Ge2S3H2 (R-3), +1.5% biaxial strain parallel to (0001), zero out-of-plane strain
functional: GW (G₀W₀@r²SCAN)
computed minimum direct band gap: 4.840 eV

AgGaTe2 (I-42d)
functional: TASK
computed minimum direct band gap: 1.201 eV
expt.: band gap = 1.32 eV (chalcopyrite, direct)

pyrochlore Bi2Sn2O7 (Fd-3m), +1% uniaxial strain along [110]
functional: HSE06 hybrid DFT
computed minimum direct band gap: 4.185 eV
median photon energy hν for optical transitions: 7.382 eV

ordered MgSb0.5As1.5 (Cmc2_1)
functional: evGW@r²SCAN
computed minimum direct band gap: 1.622 eV

AlGa5YN7 (R3m)
functional: SCAN
computed minimum direct band gap: 1.223 eV

monoclinic Y2O3, under biaxial strain of +3% in the (010) plane
functional: evGW0@PBEsol
computed minimum direct band gap: 5.831 eV
expt.: unstrained Y2O3 (Ia-3): band gap = 5.6 eV (approximate)

Ca4N2Se (Cmcm), P = 10 GPa
functional: HSE06 hybrid DFT
computed minimum direct band gap: 2.092 eV

CdAg2GeO3Se (Cm)
functional: HSE06 hybrid DFT
computed minimum direct band gap: 0.843 eV

C10Br8 (P2_1/c)
functional: HSE06+D3
computed minimum direct band gap: 2.846 eV

Al3GaIn3P7 (R3m), under biaxial strain of -1% in the (0001) plane
functional: HSE06 hybrid DFT
computed minimum direct band gap: 2.115 eV
total energy per atom referenced to zero strain: 2.589 meV/atom
average in-plane stress (σxx + σyy)/2 (tensile > 0): -1.804 GPa

NaBaHgBi (F-43m)
functional: LMBJ
computed minimum direct band gap: 1.197 eV

Ba2PbS3 (P-3m1), on the lattice of Ba2CaS3
functional: DD-r²SCANH
computed minimum direct band gap: 3.242 eV

GaCuBeTe3 (Cc)
functional: r2SCAN meta-GGA
computed minimum direct band gap: 1.314 eV

TlRb2As (Amm2)
functional: HSE06 hybrid DFT
computed minimum direct band gap: 0.714 eV
hole effective mass (harmonic mean over directions): 0.686 m0

Ti3SrO7 (P2_1/m)
functional: r²SCANh
computed minimum direct band gap: 4.065 eV

PbLa2I2 (R-3m), under biaxial strain of -0.5% in the (001) plane
functional: HSE06+D3
computed minimum direct band gap: 0.817 eV
median photon energy hν for optical transitions: 2.707 eV
total energy per atom referenced to zero strain: 0.396 meV/atom
average in-plane stress (σxx + σyy)/2 (tensile > 0): -0.308 GPa

Ga6Al2Se5S3 (P3m1), at 4 GPa
functional: HSE06+D3
computed minimum direct band gap: 2.473 eV

HgAg2GeS4 (I-42m)
functional: GW (G₀W₀@HSE06)
computed minimum direct band gap: 1.416 eV

alpha-PbCsBr3
functional: PBEsol+D3(BJ)
computed minimum direct band gap: 1.433 eV

ZrPtSe3Te (Pm), at the lattice parameters of HfZrSe3Te
functional: HSE06 hybrid DFT
remark: doubtful
computed minimum direct band gap: 0.436 eV

GeH8 (I-4m2), P = 1 GPa
functional: evGW0@r²SCAN
computed minimum direct band gap: 10.58 eV

Mg2Cd2SSe3 (P3m1)
functional: r2SCAN meta-GGA
computed minimum direct band gap: 1.803 eV

ordered Cs2KSb0.5P0.5 (P-6m2)
functional: r2SCAN meta-GGA
computed minimum direct band gap: 0.643 eV

ordered Cd0.6Hg0.4S (Imm2)
functional: HSE12
computed minimum direct band gap: 1.597 eV

PbGe3Te4 (R3m), P = 2 GPa
functional: HSE06 hybrid DFT
computed minimum direct band gap: 0.793 eV
median photon energy hν for optical transitions: 2.374 eV

InAl3P2SbAs (Cm), +2% biaxial strain in the (100) plane, other dimensions held
functional: optPBE-vdW
computed minimum direct band gap: 0.711 eV

GaS (R-3m), -1.2% uniaxial strain along [11-20]
functional: HSE06+D3
computed minimum direct band gap: 2.793 eV
hole effective mass (harmonic mean over directions): 0.504 m0
total energy per atom referenced to zero strain: 1.536 meV/atom
tension-positive uniaxial stress: -1.136 GPa
expt.: GaS (3-layer polytype, R-3m): band gap = 2.55 eV (film, room-temperature photoluminescence)

V2Ag2MgBaO8 (P-3)
functional: N12-SX
computed minimum direct band gap: 4.414 eV

Ba4SrO5 (I4/m)
functional: B3LYP+SOC
computed minimum direct band gap: 3.888 eV

ordered LaAl0.5In0.5O3 (R-3), at the lattice parameters of La2ScAlO6
functional: QSGW
computed minimum direct band gap: 7.573 eV
median photon energy hν for optical transitions: 11.79 eV

AuKS2 (Cmcm)
functional: HSE06 hybrid DFT
computed minimum direct band gap: 2.330 eV

ordered Mg0.5Zn0.5Sc2Se4 (F-43m), under biaxial strain of +1% in the (001) plane
functional: r2SCAN meta-GGA
computed minimum direct band gap: 0.947 eV